Co2 Ge3 Pd3 [P6_3/mcm, No. 193] / DFT-r2SCAN / bulk elastic modulus 157 GPa
HfAl3Si [Cmcm] / DFT-r2SCAN / formation energy per atom -0.29 eV/atom
O7 Sb2 Sn1 [C222_1, No. 20] / r2SCAN+rVV10 / formation energy per atom -1.62 eV/atom
N4 Y5 [I4/m, No. 87] / DFT-r2SCAN / mass per unit volume 5.57 g cm⁻³ / formation energy with respect to competing phases 27 meV per atom / cohesive energy per atom 6.13 eV/atom / DOS(E_F) 0.20 per eV per atom
ordered Mg0.5Cd0.5O [I4_1/amd, No. 141] / DFT-HSE06 / theoretical lowest direct bandgap 3.49 eV
Cr2Mn2Fe2Si5 [Ibam] / DFT-PBEsol / mass per unit volume 6.30 g cm⁻³ / DOS(E_F) 0.80 per eV per atom
LaTi4Pd2 [P4/nmm] / DFT-r2SCAN / formation energy per atom -0.39 eV/atom
Ca1 Sn2 Zn1 [R-3m, No. 166] / DFT-r2SCAN / theoretical VBM–CBM gap 0.00 eV
As2 Cu7 O12 [P-1, No. 2] / DFT-r2SCAN / bulk elastic modulus 125 GPa
Fe1 Ir2 Ni1 [I-4m2, No. 119], (112) face / DFT-r2SCAN / γ_surf 2.19 J/m2
Ba1 C3 Mg2 Y2 [R-3m, No. 166] / DFT-r2SCAN / formation energy per atom 0.15 eV/atom
CaTi2O4 [Cmcm] / r2SCAN+U / average volume per atom 11.1 Å3/atom; vs measured: volume 10.87 Å³/atom (diffraction)
Cr1 Cu3 W2 [P4mm, No. 99] / DFT-r2SCAN / mass per unit volume 12.48 g cm⁻³ / formation energy with respect to competing phases 72 meV per atom / cohesive energy per atom 5.11 eV/atom / DOS(E_F) 0.32 per eV per atom
ordered Sr0.5Ca1.5PbSnPo3Te [Fmmm, No. 69], (100) face / r2SCAN+rVV10 / γ_surf 0.51 J/m2
N2 O3 Zr3 [Cmcm, No. 63], (100) face / DFT-r2SCAN / γ_surf 1.21 J/m2
Ga1 Hf3 N5 [C2/m, No. 12] / DFT-r2SCAN / average volume per atom 12.4 Å3/atom
TeSeO [P21] / r2SCAN+rVV10 / formation energy per atom -0.54 eV/atom
C1 O2 Ti4 [C2/m, No. 12] / r2SCAN+rVV10 / average volume per atom 10.9 Å3/atom
Bi1 V2 [I4/mmm, No. 139] / r2SCAN+rVV10 / average volume per atom 19.2 Å3/atom
MgSb5 [C2/m] / r2SCAN+rVV10 / formation energy per atom -0.12 eV/atom
Ba1 Hf1 Te2 [P6_3/mmc, No. 194] / DFT-r2SCAN / net spin moment 0.00 μB per atom
Ag1 Mo1 Rb1 S4 [I-4, No. 82] / r2SCAN+rVV10 / net spin moment 0.00 μB per atom
Cs7KTl4Mn4Br12Cl12 [C2] / r2SCAN+rVV10 / formation energy per atom -1.61 eV/atom
B1 Be1 Ta1 [P6_3/mmc, No. 194], (11-24) face / DFT-r2SCAN / work function 4.53 eV